{"compound": "wurtzite GaSb", "system": "(10-10) biaxial strain, ε = -1%", "method": "PET-OMAD-S (machine-learned potential)", "volume [Å³/atom]": 28.1}
{"compound": "rhombohedral Pb2STe", "space_group": "R-3m", "system": "(11-20) biaxial strain, ε = +1%", "method": "PET-OMAD-S (machine-learned potential)", "energy relative to the unstrained cell [meV/atom]": 1.484, "mean in-plane stress, positive in tension [GPa]": 0.798}
{"compound": "trigonal Lu2Ge2O5", "space_group": "P-3m1", "system": "under an applied pressure of 3 GPa", "method": "HSE06@PBE", "calculated band gap [eV]": 1.53}
{"compound": "hexagonal MoTaV2P4", "space_group": "P-6m2", "method": "PW91", "remark": "doubtful: it includes the strain energy of another functional's geometry", "formation energy [eV/atom]": -0.81}
{"compound": "monoclinic Co3Ca4BC4", "space_group": "C2/m", "method": "PBE", "lattice constant a [Å]": 11.26, "lattice constant b [Å]": 3.734, "lattice constant c [Å]": 9.954, "β of the conventional cell [°]": 112.3}
{"compound": "Na2AgSn", "space_group": "P63/mmc", "system": "on the lattice of Na2MgSn", "method": "MACE-MPA-0 (machine-learned potential)", "remark": "without LO-TO splitting", "highest zone-center phonon frequency [cm-1]": 162}
{"compound": "alpha-Bi2Se3", "system": "(0001) biaxial strain, ε = -0.8%", "method": "PBE+D3(BJ)", "calculated smallest direct gap [eV]": 0.195, "experiment": "unstrained Bi2Se3 (R-3m): band gap 0.3 eV (298 K)"}
{"compound": "trigonal Ga2NCl", "space_group": "P3m1", "method": "rVV10", "remark": "without LO-TO splitting", "highest zone-center phonon frequency [cm-1]": 632}
{"compound": "orthorhombic Cd5SSe2Te2", "space_group": "Imm2", "method": "MS2", "calculated smallest direct gap [eV]": 0.811}
{"compound": "GeSi3C3Sn", "space_group": "P3m1", "system": "+1% biaxial strain in the (0001) plane", "method": "rev-vdW-DF2", "volume [Å³/atom]": 14.5}
{"compound": "monoclinic Ti2SrBaO6", "space_group": "Cm", "method": "PBEsol", "lattice constant a [Å]": 7.950, "lattice constant b [Å]": 7.855, "lattice constant c [Å]": 3.934, "density [g/cm³]": 5.633, "mean distance to the nearest neighbour [Å]": 2.064, "β of the conventional cell [°]": 90.12}
{"compound": "polar orthorhombic ZrO2", "method": "optB88-vdW", "volume [Å³/atom]": 11.6, "experiment": "volume 11.28 Å³/atom (diffraction)"}
{"compound": "naquite (FeSi)", "system": "(001) in-plane biaxial strain of +1.6%, no out-of-plane cell relaxation", "method": "LDA", "remark": "doubtful: the gap is so narrow that the bands may be crossed or inverted", "calculated smallest direct gap [eV]": 0.124, "experiment": "unstrained FeSi (cubic FeSi (B20), P213): smallest direct gap 0.07 eV (single crystal, 7 K, spectroscopic ellipsometry)"}
{"compound": "rhombohedral InLiO2", "space_group": "R-3m", "system": "uniaxially strained by -1.5% along [0001]", "method": "PBE+D3(BJ)", "calculated smallest direct gap [eV]": 2.415}
{"compound": "CuAgCl2", "space_group": "P-4m2", "system": "at 2 GPa", "method": "GLLB-SC", "calculated band gap [eV]": 2.13}
{"compound": "InGa3As4", "space_group": "Amm2", "system": "+3% biaxial strain in the (001) plane", "method": "r2SCAN", "lowest optical phonon at the zone centre (negative if imaginary) [cm⁻¹]": 52.52}
{"compound": "gray Se", "system": "(0001) biaxial strain, ε = +3%", "method": "rVV10", "remark": "without LO-TO splitting", "highest zone-center phonon frequency [cm-1]": 199, "experiment": "unstrained Se (P3221): highest zone-centre phonon 237 cm⁻¹ (Raman-active A1 mode)"}
{"compound": "monoclinic CoFe3S2Se2", "space_group": "Pm", "method": "PBEsol", "density of states within about 0.2 eV of the Fermi level [states/eV per atom]": 0.769}
{"compound": "tetragonal Y2GeMoS8", "space_group": "I-4m2", "method": "PBE", "calculated band gap [eV]": 0.71}
{"compound": "GeSb2Se4", "system": "sheet", "method": "rev-vdW-DF2", "remark": "doubtful", "electron affinity [eV]": 5.92}
{"compound": "TiHfS2Se2", "system": "freestanding sheet, uniaxial ε = +1.5% along the shortest lattice translation", "method": "SCAN", "ionization energy [eV]": 5.89}
{"compound": "2H-VSe2", "space_group": "P63/mmc", "method": "PBE+D3(BJ)", "density [g/cm³]": 6.027, "mean distance to the nearest neighbour [Å]": 2.479, "lattice constant a [Å]": 3.294, "lattice constant c [Å]": 12.25, "shortest distance from V to another atom [Å]": 2.479}
{"compound": "InGaTe2", "system": "sheet", "method": "PBE+D3", "calculated smallest direct gap [eV]": 1.355}
{"compound": "cubic perovskite CsCdF3", "space_group": "Pm-3m", "method": "PBEsol+D3(BJ)", "calculated band gap [eV]": 3.23}